{"formula": "AuPd2CuSn2", "sg": "P3m1", "xc": "r²SCAN", "ρ [g/cm3]": 11.56, "mean nearest-neighbor separation [Å]": 2.722, "lattice parameter a [Å]": 4.530, "unit-cell parameter c [Å]": 5.746, "average nearest-neighbor distance at the 11-coordinate Cu site [Å]": 2.900}
{"formula": "Au2CdGeS4", "sg": "Pmn21", "case": "-0.8% biaxial strain in the (100) plane", "xc": "r²SCAN", "V/N [Å^3/atom]": 23.1}
{"formula": "PbMg4SSe4", "sg": "R3m", "xc": "r²SCAN", "formation energy from the elements [eV/atom]": -1.30}
{"formula": "ZrCu2Pb", "sg": "P63/mmc", "xc": "GGA-PBEsol", "V/N [Å^3/atom]": 17.2}
{"formula": "Eu2Zn2GeSn", "sg": "P-6m2", "xc": "r²SCAN", "remark": "doubtful: it relaxed to a cell whose proportions differ from the given one's by over 8%", "calculated band-gap energy [eV]": 0.00}
{"formula": "vanadium tantalum niobium oxide V2TaNbO8", "sg": "Cmm2", "case": "ferromagnetically ordered", "xc": "DFT-LDA", "net magnetic moment μ [μB per atom]": 0.33}
{"formula": "Na-Ba-Hg-Bi compound NaBaHgBi", "sg": "F-43m", "case": "(111) in-plane biaxial strain of +0.5%", "xc": "vdW-DF-C09", "remark": "doubtful", "electron effective mass m* [m_0]": 0.31}
{"formula": "V-Ru compound V5Ru", "sg": "P4/mmm", "xc": "GGA-PBEsol", "C33 [GPa]": 354.1, "C44 [GPa]": 70.39, "Voigt-Reuss-Hill Poisson ratio ν_VRH": 0.337, "polycrystalline longitudinal sound velocity [km s⁻¹]": 6.640, "polycrystalline transverse sound velocity [km s⁻¹]": 3.290, "θ_D from the mean sound velocity [K]": 467.6}
{"formula": "sodium cobalt rhodium fluoride NaCoRhF6", "sg": "P312", "xc": "PET-OMat-S (machine-learned potential)", "remark": "without LO-TO splitting", "ω_max(Γ) [cm⁻¹]": 495}
{"formula": "nickel iron tantalum oxide Ni2FeTaO6", "sg": "R3", "xc": "r²SCAN", "remark": "doubtful", "electron effective mass m* [m_0]": 5.50}
{"formula": "CBr2Se4", "sg": "Pna21", "case": "under uniaxial strain of +0.75% in the [010] direction", "xc": "HSE06+D3", "V/N [Å^3/atom]": 29.0, "measured": "unstrained CBr2Se4 (Pna21): volume = 26.82 Å³/atom (diffraction)"}
{"formula": "CaB2S4", "sg": "I4/m", "xc": "MN15-L", "electron effective mass m* [m_0]": 0.56}
{"formula": "VAu4", "sg": "I4/m", "case": "spins parallel", "xc": "DFT-LDA", "calculated band-gap energy [eV]": 0.00}
{"formula": "Cu-Co-In-Ga compound Cu2Co8In5Ga", "sg": "I4/mmm", "xc": "GGA-PBEsol", "calculated band-gap energy [eV]": 0.00}
{"formula": "aluminum indium sulfide AlInS2", "sg": "R-3m", "case": "constrained to the ScInS2 lattice", "xc": "GGA-PBEsol", "calculated band-gap energy [eV]": 0.00}
{"formula": "AsFCl2", "sg": "Cm", "xc": "PET-MAD-S 1.6+D3(BJ) (machine-learned potential)", "remark": "doubtful: it relaxed to a cell whose proportions differ from the given one's by over 8%", "V/N [Å^3/atom]": 26.2}